| Formula | Space group | Case | Theory | Remark | Result | measured |
|---|---|---|---|---|---|---|
| Ti5VC3 | C2/m | (001) surface, slab: large | BEEF-vdW, on RPBE's structures | - | E_ads(H) from BEEF-vdW -1.25 eV | - |
| NiHfF6 | Fm-3m | - | hybrid DFT (HSE06) | the magnetic order is undecided | largest local moment 1.78 Bohr magnetons; saturation magnetisation μ_0M_s 0.00 T | - |
| MgGe(BO3)2 | R-3 | - | DFT (r2SCAN) | - | net spin moment 0.0 Bohr magnetons per atom | - |
| NiAs-type MnSb | P63/mmc | - | r2SCAN+rVV10 | - | calculated bandgap energy 0.0 eV | - |
| (111)-oriented SbTe5 surface | P2/m | - | r2SCAN+rVV10 | - | work function Φ 4.6 eV | - |
| Bi8NiAl7(BO3)16 | C2 | - | DFT (r2SCAN) | the magnetic order is undecided | largest local moment 1.93 Bohr magnetons; saturation magnetisation μ_0M_s 0.03 T; energy of the lowest non-ferromagnetic order relative to the ferromagnetic state 0.0 meV per magnetic atom | - |
| Sc4GeSe3 | I4/mmm | - | DFT (r2SCAN) | - | net spin moment 0.0 Bohr magnetons per atom | - |
| LaPd5 | P6/mmm | - | DFT (r2SCAN) | - | mean atomic volume 18 Å3/atom | volume = 17.97 Å³/atom (diffraction) |